Simulation summary

Crystal	Symmetry	System	Functional	Calculated electronic band gap [eV]	observed
ordered Ta0.5Nb0.5As0.5P0.5	P3m1	[11-20]–[0001] shear strain: +3.6%	RPBE	0.00	-
lanthanum iridium silicide (LaIr3Si2)	P6/mmm	-	rev-vdW-DF2	0.00	-
double perovskite Ba2MnMoO6	-	-	hybrid DFT (HSE06)	1.63	-
ordered Ga0.5Al0.5Sb0.5As0.5	R3m	-	HSE06@PBE	0.99	-
Mo-Nb-Co compound MoNbCo6	P-6m2	-	WC	0.00	-
Ti-V-Zn compound TiVZn6	P4/mmm	-	DFT (PBE)	0.00	-
ordered Mg0.5Zn0.5O	I41/amd	uniaxial [100] strain of +1%, laterally clamped	GLLB-SC	3.78	Mg0.5Zn0.5O (alloy, P63mc): band gap 4.5 eV (film)
lead strontium zirconium oxide (PbSrZr2O6)	Amm2	in the BaSrZr2O6 lattice	DFT (r2SCAN)	3.87	-
InAl2PAs2	Imm2	-2.4% biaxial strain in the (010) plane	HSE06@PBE	1.84	-
W2S3Se	Pmm2	-	DFT-LDA	0.81	-
ordered In0.4Al0.6P0.4As0.6	Cm	uniaxial [001] strain of +2.4%, laterally clamped	DFT (PBE)	0.86	-
4H-silicon	-	(11-20) in-plane biaxial strain of +2%	DFT (PBE)	0.45	unstrained Si (crystalline, Fd-3m): band gap 1.1 eV